First-principles data

Formula	Space group	Case	Functional	Remark	Result	experimental value
half-Heusler HfCoBi	F-43m	Ru substituting for Co, 1 in 8	DFT-r2SCAN	-	length of lattice vector a 6.180 Å; ⟨d<sub>NN</sub>⟩ (dopant site, 8-fold coordination) 2.722 Å; change in cell volume per atom 1.822 %	-
orthorhombic palladium monogermanide(010) surface	-	5.3 Å film	DFT-PBEsol	-	electron work function 4.52 eV	-
fcc nickel(111) surface	-	12.2 Å film	PET-OMat-S (machine-learned potential)	-	γ<sub>surf</sub> 2.05 J/m²	Ni (Fm-3m): mean surface energy = 1.86 J/m²
TiCs<sub>2</sub>BrICl<sub>4</sub>(100) surface	I4mm, no. 107	7.4 Å film	DFT (LDA)	-	electron affinity 4.93 eV	-
Ge<sub>2</sub>SiN<sub>4</sub>	I-42d, no. 122	aluminum dopant on a germanium site (Al<sub>Ge</sub>), 1 in 8	MACE-MPA-0 (machine-learned potential)	-	substitutional energy -2.01 eV	-
α-germanium monoselenide	-	nanosheet, 2 layers	rev-vdW-DF2	-	cleavage energy 0.48 J/m²	-
Cd<sub>6</sub>HfCa	P4/mmm, no. 123	neutral cadmium vacancy (V<sub>Cd</sub>) (site 1 of 2), 32-atom cell, from the pure elements	PET-OMat-S (machine-learned potential)	-	defect formation energy 1.04 eV	-
CsAlO2	Fd-3m	neutral Cs vacancy, 32-atom cell	DFT (LDA)	-	calculated largest gap near E<sub>F</sub> 4.180 eV; calculated HOMO-LUMO energy gap ΔE<sub>HL</sub> 0.000 eV	-
SnSiO<sub>4</sub>(010) surface	P2<sub>1</sub>2<sub>1</sub>2, no. 18	4.9 Å film	DFT (LDA)	-	ionization potential (IP) 8.36 eV	-
PbMgO<sub>2</sub>(100) surface	P4/nmm, no. 129	4.8 Å film	PET-OMAD-S+D3(BJ) (machine-learned potential)	-	γ<sub>surf</sub> 1.68 J/m²	-
InBPSb(11-20) surface	P3m1, no. 156	7.8 Å film	DFT-r2SCAN	-	ionization potential (IP) 4.88 eV	-
3R-tungsten disulphide	R3m, no. 160	nanosheet, 2 layers	r2SCAN+rVV10	-	calculated E<sub>g</sub> 1.51 eV	WS2 (R3m): optical gap = 1.95 eV (film, 1 layer, 295 K, micro-photoluminescence peak)
GaAl<sub>5</sub>N<sub>6</sub>	P31m, no. 157	-	PBE0	-	calculated largest gap near E<sub>F</sub> 5.882 eV; calculated HOMO-LUMO energy gap ΔE<sub>HL</sub> 5.882 eV	-
HfLi<sub>2</sub>N<sub>2</sub>	P-3m1, no. 164	-	DFT-PBE	-	V/N 10.0 Å^3/atom	-
Ti<sub>3</sub>SrBa<sub>2</sub>O<sub>9</sub>	P4mm, no. 99	zirconium dopant on a titanium site (Zr<sub>Ti</sub>) (site 2 of 3), 1 in 6	DFT-PBE	-	substitutional energy -0.86 eV	-
Al<sub>10</sub>MoW	P312, no. 149	neutral aluminum vacancy (V<sub>Al</sub>) (site 2 of 5), 36-atom cell, from the pure elements	DFT-r2SCAN	doubtful: it includes the strain energy of another functional's geometry	defect formation energy 2.07 eV	-
ReMoSe<sub>4</sub>	Cm, no. 8	nanosheet, 1 layer	DFT (LDA)	doubtful: it includes the strain energy of another functional's geometry	E<sub>form</sub> -0.32 eV per atom	-
Zr<sub>3</sub>Hf<sub>3</sub>N<sub>8</sub>	R-3m, no. 166	-	PW91	doubtful: it includes the strain energy of another functional's geometry	ΔH<sub>mix</sub> relative to Hf<sub>3</sub>N<sub>4</sub> (Fd-3m) and Zr<sub>3</sub>N<sub>4</sub> (Fd-3m) -8.157 meV/atom	-
MgAgAs-type SnAuSc(110) surface	-	4.5 Å film	DFT-HSE06	doubtful: the step to a band edge, which was taken from another method's bands, may not hold here	calculated E<sub>g</sub> 0.72 eV	-
Bi<sub>2</sub>Sb<sub>2</sub>Se<sub>3</sub>S<sub>3</sub>	Pm, no. 6	-	HSE06@PBE	-	calculated E<sub>g</sub> 0.47 eV	-
SnGe(10-10) surface	P-3m1, no. 164	7.4 Å film, hydrogen-capped	rev-vdW-DF2	-	density of states within about 0.2 eV of the Fermi energy 0.057 states/eV per atom	-
NiAs-type iron monotelluride(11-20) surface	-	4.0 Å film	PET-OMat-S (machine-learned potential)	-	γ<sub>surf</sub> 0.23 J/m²	-
MnMg<sub>3</sub>Te<sub>4</sub>	P-4m2, no. 115	antimony dopant on a manganese site (Sb<sub>Mn</sub>), 1 in 4	DFT-PBE	-	length of lattice vector a 4.638 Å; lattice parameter c 12.75 Å; ⟨d<sub>NN</sub>⟩ (dopant site, 4-fold coordination) 3.040 Å; change in cell volume per atom 2.153 %	-
Cd2ZnTe3	P3m1	-	rev-vdW-DF2	doubtful: it includes the strain energy of another functional's geometry	E<sub>form</sub> -0.38 eV per atom	-